When ZrSnSi2O8 (Pm) is calculated with SevenNet-l3i5 (machine-learned potential) (remark: without LO-TO splitting), the highest Γ-point phonon frequency is 1080 cm-1.
We ran AM05 on Li2BiH5 (I4/m) (remark: without LO-TO splitting) and found that its highest Γ-point phonon frequency is 1482 cm-1.
We ran r²SCAN+D3(BJ) on trigonal Te (P3121) (remark: without LO-TO splitting) and found that its highest Γ-point phonon frequency is 138 cm-1. When it is measured, the highest zone-centre phonon is 142 cm⁻¹ (Raman).
When Rb4Sb3Br3 (Cm) is calculated with PET-OMAD-S (machine-learned potential) (remark: without LO-TO splitting), the highest Γ-point phonon frequency is 210 cm-1.
We ran Tersoff (force field) on GeSi7 (Pm) (remark: without LO-TO splitting) and found that its highest Γ-point phonon frequency is 530 cm-1.
When MnNi2Co (P3m1) is calculated with PET-OMat-S (machine-learned potential) (remark: without LO-TO splitting), the highest Γ-point phonon frequency is 280 cm-1.
We ran MACE-MPA-0 (machine-learned potential) on Ti3Nb3C4 (P-3m1) (remark: without LO-TO splitting) and found that its highest Γ-point phonon frequency is 631 cm-1.
When hcp cadmium (biaxial ε∥ = -4.5%, (10-10) plane) is calculated with PBEsol (remark: without LO-TO splitting), the highest Γ-point phonon frequency is 135 cm-1.
When a two-dimensional structure of Hf2TiS3Se3 (biaxial strain ε∥ = +3%) is calculated with PBE (remark: without LO-TO splitting), the highest Γ-point phonon frequency is 295 cm-1.
We ran vdW-DF-cx on HfTa3C4 (Pm-3m) (remark: without LO-TO splitting) and found that its highest Γ-point phonon frequency is 671 cm-1.
When silicon carbide (P-6m2) (uniaxial ε_[1-100] = +2%, ε⊥ = 0) is calculated with r²SCAN+rVV10 (remark: without LO-TO splitting), the highest Γ-point phonon frequency is 988 cm-1. As measured, unstrained SiC (3-layer polytype, F-43m) has a highest zone-centre phonon of 795 cm⁻¹ (Raman).
We ran PET-MAD-S 1.6 (machine-learned potential) on Sc5Al3N8 (P3m1) (remark: without LO-TO splitting) and found that its highest Γ-point phonon frequency is 786 cm-1.
We ran PW91 on a two-dimensional structure of tin disulfide (biaxial strain ε∥ = +1.5%) (remark: without LO-TO splitting) and found that its highest Γ-point phonon frequency is 338 cm-1.
When GeSiO4 (Cmmm) (under +3% shear between [010] and [100]) is calculated with PBE (remark: without LO-TO splitting), the highest Γ-point phonon frequency is 844 cm-1.
We ran SevenNet-l3i5 (machine-learned potential) on In2SnSiO7 (Cm) (remark: without LO-TO splitting) and found that its highest Γ-point phonon frequency is 1012 cm-1.
When In2AlSb3 (I-4m2) is calculated with PBEsol (remark: without LO-TO splitting), the highest Γ-point phonon frequency is 304 cm-1.
We ran PET-OMat-S (machine-learned potential) on CaF2-type cobalt disilicide (at 6 gigapascals) (remark: without LO-TO splitting) and found that its highest Γ-point phonon frequency is 357 cm-1.
We ran SevenNet-0 (machine-learned potential) on KCuNbN2 (P-4m2) (remark: without LO-TO splitting) and found that its highest Γ-point phonon frequency is 401 cm-1.
We ran PET-OMAD-S+D3(BJ) (machine-learned potential) on Bi2Te2S (R-3m) (biaxial ε∥ = +3.6%, (0001) plane) (remark: without LO-TO splitting) and found that its highest Γ-point phonon frequency is 193 cm-1.
When GeSi5 (Pmma) (at 3 gigapascals) is calculated with Tersoff (force field) (remark: without LO-TO splitting), the highest Γ-point phonon frequency is 553 cm-1.
When InGa5Al2P8 (Cm) is calculated with PET-MAD-S 1.6 (machine-learned potential) (remark: without LO-TO splitting), the highest Γ-point phonon frequency is 453 cm-1.
When HZO (I-4m2) (under +3% shear between [110] and [001]) is calculated with PBEsol (remark: without LO-TO splitting), the highest Γ-point phonon frequency is 629 cm-1.
We ran GFN1-xTB (tight binding) on SnSi2Ge3 (Imm2) (biaxial ε∥ = -1.2%, (001) plane) (remark: without LO-TO splitting) and found that its highest Γ-point phonon frequency is 358 cm-1.
When CoNi2Cu2 (R-3m) is calculated with PET-OMat-S (machine-learned potential) (remark: without LO-TO splitting), the highest Γ-point phonon frequency is 283 cm-1.